1. Mo2WSi6 in C222: DFT-HSE06 theoretical energy band gap 0.43 eV
2. PtSSe, sheet: DFT-PBEsol theoretical energy band gap 1.44 eV
3. B1 KI, pressure: 2 GPa: GW (G0W0 from PBE) theoretical energy band gap 6.21 eV; vs measured: KI (rocksalt, Fm-3m) at ambient pressure: band gap 6.3 eV (80 K, direct, Γ15(3/2)-Γ1 interband threshold, optical absorption)
4. CdP4 in P21/c: DFT-HSE06 theoretical energy band gap 1.01 eV; vs measured: optical gap 1.0 eV (monoclinic, polycrystal, 300 K, optical absorption edge)
5. GeSiO4 in P21, [001] axis strained by +1.6%, remaining dimensions unchanged: mBJ theoretical energy band gap 6.87 eV
6. zinc-blende SiGe: GW (G0W0 from PBE) theoretical energy band gap 0.99 eV; vs measured: Si0.5Ge0.5 (alloy, amorphous): optical gap 1.45 eV (film, hydrogenated a-Si,Ge:H, about 50 at.% Ge, glow discharge, Tauc plot)
7. TaBiBa2O6 in Amm2, starting from the Amm2 structure: HSE06@PBE theoretical energy band gap 1.38 eV; vs measured: TaBiBa2O6 (R-3): band gap 3.2 eV (film, 40 nm, optical absorption)
8. TaMoS4 in Cm, +1.5% biaxial strain in the (100) plane: DFT (LDA) theoretical energy band gap 0.00 eV
9. Al2AsSb in R3m, ε_[0001] = -4.5%, uniaxial: DFT-PBEsol theoretical energy band gap 0.40 eV
10. SnCdGe2O7 in C2: HSE06@PBE theoretical energy band gap 3.62 eV
11. Zn3InAlO6 in R3m, -1% uniaxial strain along [0001]: PBEsol+U theoretical energy band gap 1.85 eV
12. AlGaAsSb in R3m, +2% equibiaxial strain in (0001), other strain components zero: HSE06@PBE theoretical energy band gap 0.63 eV
13. Al3AsSb2 in P3m1, +3% equibiaxial strain in (11-20), other strain components zero: LDA (VWN) theoretical energy band gap 0.00 eV
14. InLiTe2 in P3m1, (0001) in-plane biaxial strain of +1.5%: B3LYP theoretical energy band gap 0.92 eV; vs measured: unstrained InLiTe2 (tetragonal, I-42d): band gap 1.5 eV (direct)
15. AuCu3-type Pd3La: RPBE theoretical energy band gap 0.00 eV; vs measured: band gap 0 eV (a metal, no gap)
16. HfBaS3 in P63/mmc: rev-vdW-DF2 (remark: doubtful: the gap is so narrow that the bands may be crossed or inverted) theoretical energy band gap 0.14 eV